Computed values

La2Cu2In (Cmmm)
functional: r²SCAN
atomic volume: 24.4 Å^3/atom
experimental value: La2Cu2In (P4/mbm): volume = 24.39 Å³/atom (diffraction)

Ti2TeS2 (P21/m)
functional: r²SCAN
atomic volume: 21.7 Å^3/atom

Th2Rh6B (Fm-3m)
functional: r²SCAN
atomic volume: 16.1 Å^3/atom

CoV2Te6 (C2/m)
functional: r2SCAN+rVV10
atomic volume: 25.0 Å^3/atom

Ca4NpN4 (C2/m)
functional: r²SCAN
atomic volume: 16.9 Å^3/atom

La2Cr2Ge2N (C2/m)
functional: r²SCAN
atomic volume: 19.3 Å^3/atom

Pb2HfTiO6 (I4mm)
functional: r²SCAN
atomic volume: 13.4 Å^3/atom

La3Mg2SbO9 (P21/c)
functional: r²SCAN
atomic volume: 12.7 Å^3/atom